First-principles data

At the r2SCAN level, Cu<sub>3</sub>Er<sub>3</sub>Sb<sub>4</sub> in I-43d, No. 220 shows a compression modulus of 86 GPa.
At the r2SCAN level, MnV<sub>2</sub>Zr<sub>2</sub>HfGe<sub>3</sub> in Pmmn, No. 59 shows an average energy of a set of vacancies of 2.49 eV.
When Al2NiO4 (Fd-3m) is measured, the density is 4.45 g/cm³ (293 K). According to r2SCAN+U, Al<sub>2</sub>NiO<sub>4</sub> in Imma, No. 74 has a volumetric mass density of 4.43 g/cm^3 and a decomposition energy (negative if stable) of 61 meV/atom.
According to r2SCAN, OsIr<sub>5</sub>Ni<sub>10</sub>Te<sub>32</sub> in C2, No. 5 has a volume of 24.4 Å³ per atom.
According to r2SCAN+rVV10, Po4O4(SeO3)(TeO3)3 in P1 has a magnetization M of 0.00 μB per atom.
According to r2SCAN+rVV10, BaTaF₇ in Pa3̄ has a volumetric mass density of 6.31 g/cm^3, a decomposition energy (negative if stable) of -165 meV/atom and a cohesive energy of the solid of 5.73 eV atom⁻¹.
In the lab, Ga2CdSe4 (I-4) shows a bulk modulus of 41.5 GPa (experimental value quoted from Grzechnik et al.). According to r2SCAN+rVV10, Ga<sub>2</sub>CdSe<sub>4</sub> in R3, No. 146 has a compression modulus of 36 GPa.
At the r2SCAN level, Ir<sub>2</sub>ScHo<sub>2</sub>Si<sub>3</sub> in Cmcm, No. 63 shows a shear elastic modulus of 78 GPa and a Young's modulus of elasticity of 197 GPa.